DFT results

Crystal; Space group; expt.; Method; Mean atomic volume [Å³/atom]
hexagonal YRh₂Ga₃; P6/mmm; -; DFT-r2SCAN; 16.9
hexagonal NbAlB₄; P6/mmm; -; DFT-r2SCAN; 8.9
SbCl3F6; Cmce; volume = 18.11 Å³/atom (130 K, diffraction); r2SCAN+rVV10; 17.4
C13H8CuN7S; P21/m; -; r2SCAN+rVV10; 10.5
monoclinic Cs₂TaCl₄F₂; C2/m; -; r2SCAN+rVV10; 28.3
Ni3Mn2Cr(PO4)6; P1; -; r2SCAN+U; 11.7
tetragonal Ba₂YPd₃Sb₄; P-4m2; -; r2SCAN+rVV10; 26.3
orthorhombic Zr₃NiP₂; Pnma; -; DFT-r2SCAN; 16.8
tetragonal Sc₂MgZn₂; P4/mbm; -; DFT-r2SCAN; 19.6
tetragonal CaYAuGa; P4mm; -; DFT-r2SCAN; 23.5
triclinic Mg₂In₃Bi; P-1; -; DFT-r2SCAN; 26.1
Ta5Nb5Mo2; C2/m; -; DFT-r2SCAN; 17.6
tetragonal RhPdAs; P4/nmm; -; DFT-r2SCAN; 15.5
rhombohedral Ag₃VSe₃S; R3m; -; r2SCAN+rVV10; 27.5
tetragonal La₂Au₄AlSi₃; P-4m2; -; DFT-r2SCAN; 19.8
garnet-type Sr₃Y₂Ge₃O₁₂; -; -; DFT-r2SCAN; 14.1
tetragonal Ni₃CuZn₄; I4/mmm; -; DFT-r2SCAN; 11.8
rhombohedral Zr₃TaCr₈; R3m; -; DFT-r2SCAN; 14.7
Hf4PtZn3; Pmm2; -; DFT-r2SCAN; 18.2
monoclinic Y₆Sn₂SbSe₃; C2/m; -; r2SCAN+rVV10; 26.9
orthorhombic Ti₂NiPd; Pmm2; -; DFT-r2SCAN; 14.5
Ca2Rh5Sn4; Fmmm; -; DFT-r2SCAN; 21.2
tetragonal Ru₅ZnSi₄; P4/mmm; -; DFT-r2SCAN; 12.6
rhombohedral Hf₂CTe; R3m; -; DFT-r2SCAN; 17.5